First-principles data

Compound	Space group	System	measured	Theory	Remark	Result
RbCuCoTe2	I-4m2	-	-	LDA	-	N(E) within ~0.2 eV of EF 1.076 states/eV per atom; spin polarization P close to the Fermi level -59.50 %; largest atomic spin magnetic moment 1.783 μB
Si4Ge3Sn	Pmm2	+1.5% biaxial strain in the (010) plane	-	GFN1-xTB (tight binding)	-	E(ε) − E(0) 4.515 meV per atom; ⟨σ∥⟩ (tension positive) 1.992 GPa
Ti3GaC	Pm-3m	-	-	PBEsol	-	Poisson's ratio (Voigt–Reuss–Hill average) 0.237; polycrystalline longitudinal elastic wave velocity vl 7.559 km/s; transverse acoustic velocity vT in polycrystalline form 4.437 km/s; Debye temperature ΘD from the average sound velocity 608.0 K
Sr4CrFeO6	C2/m	uniaxially strained by +1.6% along [001]	-	HSE06	-	theoretical bandgap energy 1.83 eV
C7H10O5	P1	-	-	r2SCAN+rVV10	doubtful	lattice parameter a 5.028 angstrom; unit-cell edge length c 7.273 angstrom
ordered Sn1.5GeSi0.5N4	R3m	-	-	r2SCAN	-	average volume per atom 11.2 Å^3/atom
MnAl6Ge2	P-62m	-	-	PBEsol	-	average volume per atom 15.7 Å^3/atom
Zr2VSSe5	P3m1	-	-	PBEsol+DMFT	-	largest long-lived d-shell local moment in the paramagnetic state 1.277 μB; maximum instantaneous local moment of a d shell 2.058 μB; quasiparticle mass renormalization 2.240
C14H20CuF12N2O2	P2/c	-	-	BEEF-vdW	-	net spin moment 0.02 Bohr magnetons per atom
C18H16Cl2N4Pd	P-1	pressure: 0.5 GPa	-	rVV10	doubtful	CBM effective mass 8.53 m0
FeNi4Zn3	P4/mmm	+2% (001) biaxial strain, out-of-plane dimension fixed	-	SevenNet-l3i5 (machine-learned potential)	-	E(ε) − E(0) 8.844 meV per atom; ⟨σ∥⟩ (tension positive) 5.674 GPa
Ag3C	P6322	on the lattice of Pd3C	-	PBEsol	-	theoretical bandgap energy 0.00 eV
HfTi2Te6	P-31m	+1.2% equibiaxial strain in (0001)	-	TM	doubtful: the average over energy may be far from the value at the Fermi level itself, and can even change the other way	N(E) within ~0.2 eV of EF 0.446 states/eV per atom
Co3AgAl4	P3m1	on the lattice of Co3CuAl4	-	r2SCAN+rVV10	-	N(E) within ~0.2 eV of EF 0.459 states/eV per atom; spin polarization P close to the Fermi level -35.23 %; shear modulus (VRH average) 59.20 GPa; modulus of elasticity (Hill average) 158.8 GPa; C11 256.0 GPa; C12 153.1 GPa
Nb2Cr3	I4/mmm	-	-	PBEsol	-	N(E) within ~0.2 eV of EF 0.692 states/eV per atom
Sc2CoAs	Amm2	+2.4% equibiaxial strain in (010)	-	MACE-MPA-0 (machine-learned potential)	-	E(ε) − E(0) 10.25 meV per atom; ⟨σ∥⟩ (tension positive) 3.850 GPa
Ag4Si3	I4mm	-	-	r2SCAN	-	average volume per atom 16.4 Å^3/atom
Fe3Co4Ga	P4/mmm	-	-	BEEF-vdW	-	N(E) within ~0.2 eV of EF 0.521 states/eV per atom; spin polarization P close to the Fermi level -36.93 %; largest atomic spin magnetic moment 2.781 μB; E_MAE (easy axis > 0) -0.008 meV per atom; Ku -0.123 MJ/m³; element-resolved orbital moment for the most magnetic element 0.055 μB
Cu2CdSiS2Se2	Fmm2	-	-	PBEsol	-	reciprocal of the direction-averaged inverse hole effective mass 0.386 m0; shear modulus (VRH average) 27.44 GPa; modulus of elasticity (Hill average) 73.51 GPa; Poisson's ratio (Voigt–Reuss–Hill average) 0.340; polycrystalline longitudinal elastic wave velocity vl 4.750 km/s
ordered Sn0.5Ge0.25Si0.25	R-3m	-1.2% equibiaxial strain in (11-20)	-	r2SCAN	-	unit-cell edge length c 41.87 angstrom; ρ 5.083 g/cm3; average nearest-neighbor distance ⟨dNN⟩ 2.586 angstrom; shortest Sn–neighbor distance in the first coordination shell 2.596 angstrom; longest Sn bond length in the first coordination shell 2.725 angstrom; lattice strain Δd/d0 of the (11-20) planes 0.908 %
α-As2Te3	C2/m	-	hole mass 0.5 m_e	PBEsol+D3	doubtful	reciprocal of the direction-averaged inverse hole effective mass 0.148 m0
GeSi2O6	C222	-	-	PBEsol	-	theoretical smallest direct gap 4.462 eV
MgCrRh4Ga2	P4/mmm	-	-	r2SCAN+rVV10	-	theoretical bandgap energy 0.00 eV
trinickel phosphide	P6322	-	Ni3P (I-4): volume 10.98 Å³/atom (diffraction)	r2SCAN	-	average volume per atom 12.1 Å^3/atom
CeRu2BP	Cmcm	-	-	PBEsol	-	Debye temperature ΘD from the average sound velocity 388.8 K
SnGe12Si	R3m	-	-	PET-OMat-S (machine-learned potential)	-	formation energy from the elements 0.03 eV/atom
AuRhO2	R-3m	sheared by +1.8% between the [1-100] and [0001] axes	-	PBEsol	doubtful	CBM effective mass 0.52 m0
Ti2FeN	R-3m	-	-	MACE-MPA-0 (machine-learned potential)	doubtful: it relaxed to a cell whose proportions differ from the given one's by over 8%	formation energy from the elements -0.92 eV/atom
Pb6SnO8	Fm-3m	-	-	SevenNet-0 (machine-learned potential)	-	minimum optical phonon frequency ω_min at the Γ point (imaginary modes negative) -197.3 cm^-1
KTaI6	C2/m	-	-	HSE06+D3	-	average volume per atom 44.0 Å^3/atom
NiPd5Si3	I-4m2	-	-	HSEsol	-	average volume per atom 14.4 Å^3/atom
Ge4Se3Te	R3m	-	-	r2SCAN	-	ρ 4.936 g/cm3; average nearest-neighbor distance ⟨dNN⟩ 2.569 angstrom; lattice parameter a 4.888 angstrom; unit-cell edge length c 31.94 angstrom; average distance from the Ge site to its 4 nearest neighbors 2.760 angstrom